Crystal, Space group, Method, Remark, Highest optical phonon frequency at Γ [cm-1], lab value
KBaAsO4, Pnma, r2SCAN meta-GGA, has imaginary modes; without LO-TO splitting, 858, -
MnAsS4, C2/m, r²SCAN+rVV10, without LO-TO splitting, 383, -
Cr2Ga4O9, P-3c1, r²SCAN+U, without LO-TO splitting, 711, -
TaAlSr4O8, Cmmm, r2SCAN meta-GGA, without LO-TO splitting, 854, -
AgZn2WO6, P1, r2SCAN meta-GGA, without LO-TO splitting, 873, -
CrMgAgF6, P-31c, r²SCAN+U, without LO-TO splitting, 611, -
L12 SnPd3, Pm-3m, r2SCAN meta-GGA, without LO-TO splitting, 198, -
europium thioaluminate, Cccm, r2SCAN meta-GGA, without LO-TO splitting, 521, -
NbNaKOF5, P4/nmm, r2SCAN meta-GGA, without LO-TO splitting, 979, highest zone-centre phonon 975 cm⁻¹ (ATR infrared spectroscopy)
Na2HoWO8P, Ibca, r2SCAN meta-GGA, without LO-TO splitting, 1150, -
SnInCo3S2, R-3m, r2SCAN meta-GGA, without LO-TO splitting, 425, -
delafossite silver indium oxide, R-3m, r2SCAN meta-GGA, without LO-TO splitting, 612, "highest zone-centre phonon 614 cm⁻¹ (3-layer polytype, powder, Raman)"
greenockite (cadmium sulfide), -, r²SCAN+rVV10, without LO-TO splitting, 300, "CdS (F-43m): highest zone-centre phonon 246 cm⁻¹ (film, 4.1 nm, 100 K, in situ resonant Raman)"
alpha-zinc orthovanadate, -, r2SCAN meta-GGA, without LO-TO splitting, 899, -
YAg3Te3, R-3, r²SCAN+rVV10, without LO-TO splitting, 157, -
GaCo4Mn3, I4/mmm, r2SCAN meta-GGA, without LO-TO splitting, 311, -
magnesium chromate, Cmcm, r2SCAN meta-GGA, without LO-TO splitting, 1015, -
GaCs2H3P4O14, P21/c, r2SCAN meta-GGA, has imaginary modes; without LO-TO splitting, 2851, -
Pb2O3, Cmcm, r²SCAN+rVV10, without LO-TO splitting, 551, -
zinc-blende CdSe, F-43m, r²SCAN+rVV10, without LO-TO splitting, 168, "zone-centre TO phonon 169 cm⁻¹ (zincblende, 300 K)"
Ca3SeS2, Immm, r2SCAN meta-GGA, without LO-TO splitting, 246, -
Ca6Sn2Ge, P-62m, r2SCAN meta-GGA, without LO-TO splitting, 230, -
Ag2Si2O5, Pbcn, r2SCAN meta-GGA, has imaginary modes; without LO-TO splitting, 1257, -
PdNi7Si8, P-1, r2SCAN meta-GGA, without LO-TO splitting, 419, -
sodium cadmium sulfate, C2/c, r2SCAN meta-GGA, without LO-TO splitting, 1163, -
AgInTeS, I212121, r²SCAN+rVV10, has imaginary modes; without LO-TO splitting, 296, -
C4H6CoO6, P21/c, r²SCAN+U+rVV10, without LO-TO splitting, 3190, -
AlNiHf, P-62m, r2SCAN meta-GGA, has imaginary modes; without LO-TO splitting, 339, -
B2 ZnY, -, r2SCAN meta-GGA, without LO-TO splitting, 148, -
CoMgTeO6, P-31c, r²SCAN+U, without LO-TO splitting, 712, -
ScCuAs2O7, C2, r2SCAN meta-GGA, without LO-TO splitting, 930, -
HfZrS6, Pm, r²SCAN+rVV10, without LO-TO splitting, 536, -